| formula | symmetry | theory | average volume per atom [Å³/atom] | observed |
|---|---|---|---|---|
| monoclinic AlO4Ta | P2/c, #13 | r²SCAN | 10.0 | AlO4Ta (C2/m): volume = 11.73 Å³/atom (diffraction) |
| monoclinic Ca2O7V2 | C2/m, #12 | r²SCAN | 14.7 | - |
| cubic Au2GeLi | Fm-3m, #225 | r²SCAN | 16.4 | - |
| orthorhombic Ba2Hf5O18Ra4Ti | Amm2, #38 | r²SCAN | 14.7 | - |
| hexagonal HP3Sr5 | P6_3/mcm, #193 | r²SCAN+rVV10 | 25.6 | - |
| hexagonal Al12Os4Pr3 | P6_3/mmc, #194 | r²SCAN | 17.4 | - |
| rhombohedral Al6Ca3LiO12 | R3m, #160 | r²SCAN | 16.4 | - |
| rhombohedral BaLi2Sc2Te6Y2 | R-3m, #166 | r²SCAN | 28.3 | - |
| trigonal As4Si11 | P-3m1, #164 | r²SCAN | 22.2 | - |
| LuB3O6 | Cc | r²SCAN | 10.4 | - |
| trigonal Ge3O8Si | P3_2, #145 | r²SCAN | 13.3 | - |
| tetragonal CaCl2HLaO | P4/nmm, #129 | r²SCAN | 18.4 | - |
| tetragonal Ru4SnTiWZn | P4/mmm, #123 | HSE06 | 14.5 | - |
| cubic NaPt2Y | Fm-3m, #225 | r²SCAN | 19.3 | - |
| BaCaMgTe3 | Pnma | r²SCAN | 35.4 | - |
| tetragonal CdGeIn2P4 | I-42m, #121 | HSE06 | 24.1 | - |